Simulation summary

Li3AgGe2O6 (space group P21)
functional: CAM-B3LYP
computed lowest direct bandgap: 6.212 eV

chalcopyrite AgAlS2 (space group I-42d, tetragonal), ε_[001] = -2%, uniaxial
functional: DD-PBE0
computed lowest direct bandgap: 3.420 eV
experiment: unstrained AgAlS2 (I-42d): band gap = 3.19 eV (single crystal, 300 K, thermoreflectance)

RbTlSn2Cl6 (space group R3)
functional: HSE06
computed lowest direct bandgap: 3.954 eV
hole eff. mass (directional harmonic avg.): 0.807 mₑ
VRH shear modulus G: 2.19 GPa
modulus of elasticity (Hill average): 5.64 GPa
elastic stiffness c11: 10.76 GPa
elastic stiffness c12: 6.19 GPa

CdIn2SiO6 (space group R-3)
functional: TM
computed lowest direct bandgap: 1.412 eV

ZnCd4S2Se3 (space group R3m), -2% biaxial strain in the (0001) plane
functional: PBEsol
computed lowest direct bandgap: 0.450 eV

MgCu2SiSe4 (space group Pmn21), +2.4% uniaxial strain along [010], other dimensions held
functional: HSE06
computed lowest direct bandgap: 2.025 eV

Cs2LiInCl6 (space group P-3m1, trigonal), ε_[1-100] = +1.5%, uniaxial
functional: vdW-DF-cx
computed lowest direct bandgap: 3.322 eV

CaAuF5 (space group P-1, triclinic)
functional: HSE06
computed lowest direct bandgap: 4.800 eV